Calculated properties

DFT-PBE predicts that Ir6MoSi6 (P6/mmm) has a crystallographic density D_x of 12.27 g/cm3, a ⟨d_NN⟩ of 2.474 Å, a lattice parameter along the a axis of 5.390 Å, a c-axis length of 7.622 Å and a mean Ir-site bond distance (CN = 10) of 2.617 Å.

HSEsol gives orthorhombic TiNa4P2O9 (Cmme) (+1% strain applied along the [001] axis) a computed minimum direct band gap of 4.550 eV.

rigid-ion Morse (force field) predicts that tetragonal magnesium orthotitanate (P4_122) ((001) in-plane biaxial strain of -4.5%, no out-of-plane cell relaxation) has a strain-induced change in total energy of 52.73 meV atom⁻¹ and an average in-plane stress (σ_xx + σ_yy)/2 (tensile > 0) of -19.02 GPa.

PW91 gives BaLi2SnSe4 (I-42m) a directional harmonic mean hole mass ⟨1/m_h*⟩⁻¹ of 0.760 m₀.

DFT (LDA) predicts that hexagonal NiBN2 (P-6m2) has a computed VBM–CBM gap of 0.0 eV.

PET-MAD-S 1.6 (machine-learned potential) predicts that hexagonal Mo2Zr2C3Si (P6_3mc) (-0.75% strain applied along the [1-100] axis) has a strain-induced change in total energy of 0.536 meV atom⁻¹ and a σ (uniaxial, tension positive) of -1.808 GPa.

DFT-PBEsol gives orthorhombic Nb2TaP3 (Fdd2) (-0.75% equibiaxial strain in (001)) a lattice parameter along the a axis of 4.655 Å, a cell length b of 13.96 Å, a c-axis length of 11.37 Å, a crystallographic density D_x of 8.266 g/cm3, a ⟨d_NN⟩ of 2.511 Å and a minimum first-shell coordination distance d_min of P of 2.511 Å.

HSE06@PBE predicts that GeSi2O6 (C2) (-1% biaxial strain in the (001) plane) has a computed VBM–CBM gap of 6.7 eV.

PET-OMat-S (machine-learned potential) predicts that tetragonal CuCs3F5 (P4/mbm) (+3% strain applied along the [110] axis) has a cell volume per atom of 24 Å³ per atom.

rev-vdW-DF2 gives an ultrathin sheet of CaH4ZnO4 (+1% in-plane biaxial strain) a conduction-band effective mass of 0.47 m₀.

DFT-PBEsol gives LiCaHSnO4 (P21) a ΔE_f of -2.0 eV per atom.

DFT-PBEsol gives alpha-gallium (+2% uniaxial deformation along [010], cell otherwise fixed) a wavenumber of the lowest-lying optical phonon at the Brillouin zone centre (negative if imaginary) of 67.48 cm-1.

CHGNet 0.3.0 (machine-learned potential) predicts that orthorhombic AlGaInN3 (Cmc2_1) (+1% equibiaxial strain in (010)) has a strain-induced change in total energy of 1.629 meV atom⁻¹ and an average in-plane stress (σ_xx + σ_yy)/2 (tensile > 0) of 2.123 GPa.

DFT-PBE gives monoclinic Ge2Bi2Te5 (Cm) ((100) in-plane biaxial strain of +2%, no out-of-plane cell relaxation) a ⟨d_NN⟩ of 2.875 Å, a minimum first-shell coordination distance d_min of Te of 2.740 Å and a maximum first-shell Te–neighbour separation r_max of 3.552 Å.

WC predicts that trigonal BiAuSeTe (P3m1) (P = 2 GPa) has a density of states N(E) averaged over approximately E_F ± 0.2 eV of 0.356 states/eV per atom and a ⟨v_F⟩ of 3.138 10⁵ m/s.

DFT-PBE predicts that α-quartz SiO2 (P3221) (+1.6% biaxial strain in the (0001) plane, other dimensions held) has a wavenumber of the lowest-lying optical phonon at the Brillouin zone centre (negative if imaginary) of 98.95 cm-1 and a mean high-frequency relative permittivity of 2.380. Experiment gives unstrained SiO2 (α-quartz, P3121) an electronic permittivity of 2.4.

DFT-PBE predicts that LuYSc2O6 (P4/mmm) (remark: doubtful) has a directional harmonic mean hole mass ⟨1/m_h*⟩⁻¹ of 0.660 m₀.

DFT-PBEsol gives ZrFe6Ge6 (P6/mmm) (-2.4% biaxial strain in the (11-20) plane) a cell volume per atom of 13 Å³ per atom. In experiments on unstrained ZrFe6Ge6 (P6/mmm), the volume is 13.59 Å³/atom (diffraction).

PBE+D3(BJ) gives orthorhombic bismuth scandate (Pmm2) a computed minimum direct band gap of 1.178 eV.

DFT-PBE gives tetragonal NbRuSr2O6 (P4/mmm) a crystallographic density D_x of 5.957 g/cm3, a ⟨d_NN⟩ of 2.137 Å, a lattice parameter along the a axis of 4.033 Å, a c-axis length of 7.973 Å and a mean Sr-site bond distance (CN = 12) of 2.846 Å.

DFT (LDA) predicts that KSbO3 (R-3) has a bulk modulus B of 79 GPa.

CHGNet 0.3.0 (machine-learned potential) predicts that rock-salt magnesium selenide (Fm-3m) has a G_VRH of 11.07 GPa, a Young's modulus (Voigt–Reuss–Hill average) of 31.34 GPa, an elastic stiffness c11 of 126.6 GPa, an elastic stiffness c12 of 28.63 GPa, an elastic stiffness c44 of 1.14 GPa and a ν_H of 0.415.

DFT-PBE gives orthorhombic MnK3As2 (Ibam) a lattice parameter along the a axis of 8.208 Å, a cell length b of 14.12 Å and a c-axis length of 6.733 Å.

DFT-PBE gives cubic perovskite yttrium orthoaluminate a wavenumber of the lowest-lying optical phonon at the Brillouin zone centre (negative if imaginary) of -97.37 cm-1.